Compound & Space group & Functional & Calculated band gap [eV] & measured \\
\hline
orthorhombic Li$_2$CO$_3$ & Cmc2$_1$, #36 & DD-r²SCANH & 10.35 & Li2CO3 (C2/c): optical gap = 7.5 eV (roughly, between 7.1 and 7.6 eV by the onset's assumed shape, at 295 K, by reflection electron energy loss spectroscopy) \\